Compound; Symmetry; Case; experiment; Functional; Calculated band gap [eV]
HfZrTiN3; P3m1, trigonal; (0001)-plane biaxial strain: -0.5%; -; vdW-DF-C09; 0.00
Cu2CN2; I4/mmm, tetragonal; (100)-plane biaxial strain: -1.5%; -; GW (G0W0 from PBE); 0.98
Sr2AgGaO4; P4/mmm, tetragonal; [110]–[001] shear strain: +4.5%; -; DFT (PBE); 1.39
AlTaO4; Cmc21; -; -; PBEsol0; 5.60
Ca2PH; P-6m2, hexagonal; at 6 gigapascals; -; GW (G0W0 from PBE); 2.68
Sr2RuSnO6; P4/mcc, tetragonal; -; -; LAK; 0.00
cubic K2SnCl6; Fm-3m, cubic; -; -; r2SCAN meta-GGA; 2.98
SnSi2Ge3; Imm2, orthorhombic; -; -; GLLB-SC; 0.51
α-CdSO4; -; -; -; GLLB-SC; 5.74
rock-salt PbS; -; under uniaxial strain of +3% in the [110] direction; unstrained PbS (Fm-3m): band gap = 0.41 eV (bulk); GW (G0W0 from LDA); 0.69
Al4SeS3; Pm, monoclinic; -; -; HSE06@PBE; 2.50
MgCd5Se3Te3; P3m1; -; -; HSEsol; 1.16
Ge2SeS; Pmc21; +2.4% biaxial strain in the (001) plane; unstrained Ge2SeS (alloy, Pnma): band gap = 1.38 eV (polarised absorption and photoreflectance); GW (G0W0 from PBEsol); 1.55
Cu2InGaO4; P-3m1; +1.2% biaxial strain in the (0001) plane; -; PBE0; 2.38
WMoS4; Cc, monoclinic; using the WMoSe4 cell parameters; unstrained WMoS4 (alloy, P63/mmc): band gap = 1.4 eV (photoluminescence at ambient conditions); rev-vdW-DF2; 0.55
Co2FeAl; Fm-3m, cubic; under uniaxial strain of +1% in the [001] direction; -; DFT (PBE); 0.00